W / LDA / C44 156.6 GPa / ν (Hill average) 0.295 / longitudinal wave velocity of the polycrystalline aggregate 5.354 km/s / transverse sound velocity v<sub>t</sub> of the polycrystalline aggregate 2.885 km/s / θ<sub>D</sub> from the mean sound velocity 385.4 K; vs experimental value: C44 = 160.7 GPa (single crystal, 300 K, adiabatic), Poisson's ratio = 0.283 (298 K), longitudinal speed of sound = 5200 m/s (typical value), transverse speed of sound = 2.883 km/s (298 K, quasi-isotropic), Debye temperature = 315 K (bcc, calorimetric)
AlMoCo6 in P-6m2 / SevenNet-l3i5 (machine-learned potential) / C44 69.74 GPa / ν (Hill average) 0.361 / longitudinal wave velocity of the polycrystalline aggregate 5.859 km/s / transverse sound velocity v<sub>t</sub> of the polycrystalline aggregate 2.732 km/s / θ<sub>D</sub> from the mean sound velocity 406.4 K
Mg3Cd5O8 in P3m1 / MACE-MPA-0 (machine-learned potential) / C44 20.55 GPa / ν (Hill average) 0.371 / longitudinal wave velocity of the polycrystalline aggregate 4.925 km/s / transverse sound velocity v<sub>t</sub> of the polycrystalline aggregate 2.227 km/s / θ<sub>D</sub> from the mean sound velocity 302.1 K
ordered Si<sub>0.5</sub>Ge<sub>0.5</sub> in No. 166 / GFN1-xTB (tight binding) / C44 35.87 GPa
C1 Ti1 in No. 225, on the lattice of HfC / rVV10 / C44 126.8 GPa / ν (Hill average) 0.131 / longitudinal wave velocity of the polycrystalline aggregate 7.177 km/s / transverse sound velocity v<sub>t</sub> of the polycrystalline aggregate 4.677 km/s / θ<sub>D</sub> from the mean sound velocity 652.5 K; vs experimental value: unstrained C1 Ti1 (face centered cubic, Fm-3m): Poisson's ratio = 0.19
ordered CdS<sub>0.5</sub>Se<sub>0.5</sub> in No. 166 / PET-MAD-S 1.6 (machine-learned potential) / C44 34.04 GPa / ν (Hill average) 0.304 / longitudinal wave velocity of the polycrystalline aggregate 4.240 km/s / transverse sound velocity v<sub>t</sub> of the polycrystalline aggregate 2.249 km/s / θ<sub>D</sub> from the mean sound velocity 269.0 K
Au1 Ga1 Te2 in No. 166 / PET-OMat-S (machine-learned potential) / C44 32.24 GPa / ν (Hill average) 0.306 / longitudinal wave velocity of the polycrystalline aggregate 3.205 km/s / transverse sound velocity v<sub>t</sub> of the polycrystalline aggregate 1.696 km/s / θ<sub>D</sub> from the mean sound velocity 192.7 K
Cu1 O4 Sc2 in No. 160 / SevenNet-l3i5 (machine-learned potential) (remark: doubtful: it relaxed to a cell whose proportions differ from the given one's by over 8%) / C44 41.38 GPa / ν (Hill average) 0.377 / longitudinal wave velocity of the polycrystalline aggregate 7.093 km/s / transverse sound velocity v<sub>t</sub> of the polycrystalline aggregate 3.155 km/s / θ<sub>D</sub> from the mean sound velocity 456.9 K
TiAlN2 in P-4m2 / PET-MAD-S 1.6 (machine-learned potential) / C44 120.2 GPa / ν (Hill average) 0.286 / longitudinal wave velocity of the polycrystalline aggregate 9.266 km/s / transverse sound velocity v<sub>t</sub> of the polycrystalline aggregate 5.072 km/s / θ<sub>D</sub> from the mean sound velocity 749.2 K
F4 In1 K1 in No. 140 / SevenNet-0 (machine-learned potential) (remark: doubtful) / C44 8.81 GPa / ν (Hill average) 0.351
Ga2 Mo1 in No. 194 / PET-MAD-S 1.6 (machine-learned potential) / C44 81.90 GPa / ν (Hill average) 0.335 / longitudinal wave velocity of the polycrystalline aggregate 5.097 km/s / transverse sound velocity v<sub>t</sub> of the polycrystalline aggregate 2.540 km/s / θ<sub>D</sub> from the mean sound velocity 333.5 K
Au / GGA-PBE / C44 27.75 GPa / ν (Hill average) 0.434 / longitudinal wave velocity of the polycrystalline aggregate 3.023 km/s / transverse sound velocity v<sub>t</sub> of the polycrystalline aggregate 1.035 km/s / θ<sub>D</sub> from the mean sound velocity 133.2 K; vs experimental value: C44 = 42 GPa (fcc, 298 K), Poisson's ratio = 0.42 (fcc), longitudinal speed of sound = 3200 m/s (298 K, approximate typical value), transverse speed of sound = 1.2 km/s (polycrystal, 295 K), Debye temperature = 170 K (fcc, 298 K)
rock salt TaC / MS2 / C44 182.0 GPa / ν (Hill average) 0.233 / longitudinal wave velocity of the polycrystalline aggregate 6.678 km/s / transverse sound velocity v<sub>t</sub> of the polycrystalline aggregate 3.941 km/s / θ<sub>D</sub> from the mean sound velocity 584.7 K; vs experimental value: C44 = 190 GPa (B1, single crystal, neutron data), Poisson's ratio = 0.24 (experiment of Brown et al. 1966), Debye temperature = 489 K (calorimetric, computed per mole of metal atoms only, low-temperature specific heat)
ordered Sn<sub>0.75</sub>Si<sub>0.25</sub>O<sub>2</sub> in No. 148 / rigid-ion Morse (force field) / C44 100.6 GPa / ν (Hill average) 0.304 / longitudinal wave velocity of the polycrystalline aggregate 7.593 km/s / transverse sound velocity v<sub>t</sub> of the polycrystalline aggregate 4.027 km/s / θ<sub>D</sub> from the mean sound velocity 616.1 K
Hf1 N3 Ti1 V1 in No. 164 / PET-OMAD-S (machine-learned potential) / C44 174.7 GPa / ν (Hill average) 0.276 / longitudinal wave velocity of the polycrystalline aggregate 7.135 km/s / transverse sound velocity v<sub>t</sub> of the polycrystalline aggregate 3.968 km/s / θ<sub>D</sub> from the mean sound velocity 616.9 K
Fe2 Pd1 Ti1 in No. 99 / EAM (force field) (remark: doubtful: it relaxed to a cell whose proportions differ from the given one's by over 8%) / C44 92.59 GPa / ν (Hill average) 0.371 / longitudinal wave velocity of the polycrystalline aggregate 4.945 km/s / transverse sound velocity v<sub>t</sub> of the polycrystalline aggregate 2.243 km/s / θ<sub>D</sub> from the mean sound velocity 314.9 K
B2 YMg / GGA-PBEsol / C44 40.03 GPa / ν (Hill average) 0.291; vs experimental value: C44 = 39 GPa
Al4HfTiC5 in R3m / MACE-MPA-0 (machine-learned potential) / C44 103.6 GPa
Ni1 Si2 in No. 225 / LDA / C44 78.44 GPa
Ga3P2As in P3m1, on the lattice of In3P2As / GGA-PBE / C44 29.20 GPa / ν (Hill average) -0.041 / longitudinal wave velocity of the polycrystalline aggregate 4.081 km/s / transverse sound velocity v<sub>t</sub> of the polycrystalline aggregate 2.942 km/s / θ<sub>D</sub> from the mean sound velocity 313.8 K
Co2 Fe3 Ni1 in No. 123 / EAM (force field) / C44 120.2 GPa / ν (Hill average) 0.341
ordered ScIn<sub>0.5</sub>Ga<sub>0.5</sub>O<sub>3</sub> in No. 187 / MACE-MPA-0 (machine-learned potential) / C44 79.80 GPa / ν (Hill average) 0.329 / longitudinal wave velocity of the polycrystalline aggregate 7.048 km/s / transverse sound velocity v<sub>t</sub> of the polycrystalline aggregate 3.561 km/s / θ<sub>D</sub> from the mean sound velocity 513.4 K
Co3 Fe1 Ni3 Pt1 in No. 115 / EAM (force field) / C44 107.4 GPa
Fe in No. 225 / LDA / C44 282.5 GPa / ν (Hill average) 0.254 / longitudinal wave velocity of the polycrystalline aggregate 7.985 km/s / transverse sound velocity v<sub>t</sub> of the polycrystalline aggregate 4.588 km/s / θ<sub>D</sub> from the mean sound velocity 713.8 K; vs experimental value: Fe (Im-3m): transverse speed of sound = 3224 m/s, or 3.224 km/s (293 K); Fe (phase not stated): longitudinal speed of sound = 5950 m/s (polycrystal, 293 K, isotropic, unbounded solid), Debye temperature = 470 K (low temperature limit); Fe (α): Poisson's ratio = 0.29 (298 K, isotropic solid)